Simulation summary

In experiments on AgAuTe4 (P2/c), the bulk modulus is 41.1 GPa (low-pressure monoclinic P2/c, single crystal, 300 K, high-pressure XRD).
Q: What does r2SCAN+rVV10, Reuss's bound, as under hydrostatic pressure give for sylvanite AgAuTe4?
A: The bulk modulus is 35 GPa.

As measured, Ni2TiSn (Fm-3m) has a volume of 14.11 Å³/atom (diffraction).
Q: What does vdW-DF-cx give for L21 Ni2TiSn?
A: The volume is 13.8 Å³ per atom.

Experiment gives AgTe (Pnma) a = 20.1, b = 8.882, c = 4.614 Å (diffraction, on the paper's own axes).
Q: What does rev-vdW-DF2 give for AgTe (Pnma)?
A: The lattice constant a is 19.937 Å, the lattice constant b is 8.953 Å and the lattice constant c is 4.684 Å.

Measurements on CdTe (F-43m) find a formation enthalpy of -92 kJ/mol (298 K).
Q: What does B3LYP give for CdTe (cadmium(II) telluride)?
A: The energy of formation is -0.65 eV per atom.

Experiment gives Cu2CdSnSe4 (I-42m) a band gap of 0.9 eV.
Q: What does HSEsol give for stannite copper cadmium tin selenide?
A: The calculated band gap is 0.65 eV.

Experiment gives Be2C (Fm-3m) a formation enthalpy of -28 kcal/mol (cubic).
Q: What does RPBE give for Be2C (Fm-3m)?
A: The energy of formation is -0.20 eV per atom.

Measurements on TiCoSb (F-43m) find a Young's modulus of 196 GPa (half-Heusler, polycrystal, PEM).
Task: estimate the PBE+D3 result for half-Heusler titanium cobalt antimonide.
Answer: isotropic shear modulus 83.2 GPa, isotropic Young's modulus 212 GPa, isotropic Poisson's ratio 0.274, elastic constant C11 286 GPa, elastic constant C12 90.9 GPa and elastic constant C13 90.9 GPa

Experimentally, Tl3PS4 (Pnma) has a = 8.733, b = 10.849, c = 8.959 Å (diffraction, on the paper's own axes).
Task: estimate the vdW-DF2 result for Tl3PS4 (thallium tetrathiophosphate) (Pnma).
Answer: lattice constant a 9.235 Å, lattice constant b 11.367 Å and lattice constant c 9.434 Å